Computed values

cubic ordered HfSn0.75Ge0.25 (P-43m, #215) | r2SCAN meta-GGA | calculated band gap: 0.16 eV
Al3PN2 (Cmc21), -3% uniaxial strain along [001] | DFT (PBE) | energy relative to the unstrained cell: 8.316 meV/atom | uniaxial stress, positive in tension: -6.470 GPa
CuInO2 (P4/mmm), at 12 GPa | RPBE | density of states within about 0.2 eV of the Fermi level: 0.266 states/eV per atom | mean Fermi velocity: 6.186 10⁵ m/s
PbTi2SnO6 (P4/mmm) | DFT (PBE) (remark: doubtful) | electron effective mass: 0.65 electron masses
tetragonal Pb4Se5Sn (I4/mmm, #139) | RPBE | volume: 31.4 Å³ per atom
HfWTi2Si4 (Pm) | PET-MAD-S 1.6 (machine-learned potential) (remark: without LO-TO splitting) | highest zone-center phonon: 454 cm⁻¹
monoclinic Br2Cl2Ta (Cm, #8), at 3 GPa | GLLB-SC | calculated smallest direct gap: 1.784 eV
monoclinic GeHfSiV (Cm, #8) | TPSS (remark: doubtful) | density of states within about 0.4 eV of the Fermi level: 0.707 states/eV per atom
NbTiO4 (P4/mmm) | LAK | density of states within about 0.2 eV of the Fermi level: 0.555 states/eV per atom | spin polarisation near the Fermi level: 99.96 % | largest spin moment on one atom: 0.611 μB
rhombohedral Ag3Au3Sn2 (R-3m, #166) | LDA (VWN) | density of states within about 0.2 eV of the Fermi level: 0.250 states/eV per atom
trigonal SSeSnZn (P3m1, #156) | vdW-DF2 | hole mass (harmonic mean over directions): 0.672 m_e
trigonal CrMoN3Ti (P3m1, #156), on the lattice of CrTiZrN3 | RPBE | magnetic moment: 0.45 μB per atom
orthorhombic Al2As5B2Ga (Imm2, #44), -2% uniaxial strain along [100] | r2SCAN meta-GGA (remark: without LO-TO splitting) | highest zone-center phonon: 623 cm⁻¹
tetragonal CuInSn (I4mm, #107) | WC (remark: doubtful) | density of states within about 0.2 eV of the Fermi level: 0.498 states/eV per atom | mean Fermi velocity: 9.261 10⁵ m/s
RuCo3 (R-3m), -1% biaxial strain in the (0001) plane | DFT (PBE) | magnetic moment: 1.04 μB per atom
orthorhombic ordered RuBr1.5I1.5 (Amm2, #38), +0.8% biaxial strain in the (100) plane | PBE+D3(BJ) | lattice constant a: 5.962 Å | lattice constant b: 11.59 Å | lattice constant c: 6.737 Å | density: 5.867 g/cm³ | mean distance to the nearest neighbour: 2.584 Å | shortest distance from Br to its first shell of neighbours: 2.537 Å
tetragonal CuO2Zn (P4/mmm, #123) | DFT (PBE) | formation energy: -0.86 eV per atom
trigonal K3NaO8Se2, -1.5% uniaxial strain along [1-100] | DFT-LDA (remark: doubtful) | hole mass (harmonic mean over directions): 3.265 m_e
HfSnSe4 (P2/m) | DFT-LDA | density of states within about 0.2 eV of the Fermi level: 0.247 states/eV per atom
orthorhombic S2Si | r2SCAN+rVV10 | lowest optical phonon at the zone centre (negative if imaginary): 82.00 cm⁻¹
24R-CSi, at 8 GPa | DFT (PBE) | volume: 10.1 Å³ per atom; vs experiment: CSi (24-layer polytype, R3m) at ambient pressure: volume = 10.37 Å³/atom (diffraction)
BaCaMg4Bi4 (P2/m) | PET-OMat-S (machine-learned potential) | volume: 33.1 Å³ per atom
trigonal CHfV (P3m1, #156) | DFT (PBE) (remark: doubtful) | density of states within about 0.2 eV of the Fermi level: 0.970 states/eV per atom
zinc-blende InP (F-43m) | PBE+D3(BJ) | calculated smallest direct gap: 0.604 eV; vs experiment: band gap = 1.35 eV (sphalerite, at Γ)
α-NiS (P63/mmc), -1% uniaxial strain along [1-100] | DFT (PBEsol) | volume: 12.7 Å³ per atom; vs experiment: unstrained NiS (P63/mmc): volume = 13.71 Å³/atom (300 K, diffraction)
Mo2SeTe3 (P3m1), +0.5% uniaxial strain along [11-20] | DFT-LDA | volume: 23.5 Å³ per atom
orthorhombic Fe2Ga3Ge2Ni3 (Cmcm, #63) | DFT (PBE) | volume: 13.3 Å³ per atom
wolframite-type O4ScTa, -1% uniaxial strain along [100] | DFT (PBE) | volume: 11.9 Å³ per atom
orthorhombic B2InSb3 (Imm2, #44) | DFT (PBE) | formation energy: 0.38 eV per atom
orthorhombic B3COs2 (Pmn21, #31) | PET-OMat-S (machine-learned potential) | lowest optical phonon at the zone centre (negative if imaginary): -95.64 cm⁻¹
ordered InSe0.75S0.25, 2D form, +2% biaxial strain in its plane | DFT (PBE) (remark: doubtful) | ionization energy: 5.88 eV
K5AgS3 (P-62m), -1.5% biaxial strain in the (0001) plane | DFT-LDA | energy relative to the unstrained cell: 3.347 meV/atom | mean in-plane stress, positive in tension: -1.263 GPa